Crystal, Space group, Case, Functional, Remark, Result, measured
RuPtRh4Co2Al8, P2/m, -, SG4, -, volume 12.8 Å³/atom, -
LiPbBr3, P21/m, "Na substituting for Li, 1 in 6", HSE, doubtful: it includes the strain energy of another functional's geometry, substitution energy 0.10 eV, -
Mg4HfAg5, P4/mmm, "(101) surface, 6.3 Å film", MACE-MPA-0 (machine-learned potential), -, surface energy 1.06 J/m2, -
Y4Ir3Au, P4/mmm, -, GGA-PBEsol, -, bulk modulus 125 GPa, -
ZrSnS4, C2/m, "two-dimensional structure, 2 layers", HISS, -, calculated band gap 2.45 eV, -
MgTi3C, Pm-3m, -, r²SCAN, -, lattice constant a 4.247 Å, -
Cr3As, Pm-3n, -, r²SCAN, -, lattice constant a 4.539 Å, -
Cs2AgCuO4 (010), Amm2, 5.2 Å film, HISS, -, calculated smallest direct gap 3.946 eV, -
TaWMo2Se8, Cm, -, TM, -, density of states within about 0.4 eV of the Fermi level 0.314 states/eV per atom, -
Pt2Ni3 (101), I4/mmm, 5.3 Å film, GGA-PBEsol, doubtful, density of states within about 0.2 eV of the Fermi level 1.775 states/eV per atom, -
Y5InSe4, I4/m, "(100) surface, 9.2 Å film", MS-B86bl, -, work function 2.79 eV, -
D03 Fe3Ga, Fm-3m, -, PBEsol+SOC, -, "density of states within about 0.4 eV of the Fermi level 0.983 states/eV per atom; largest spin moment on one atom 2.413 μB; largest orbital moment on one atom, in size 0.081 μB", ordered moment 1.7 μB (for Fe)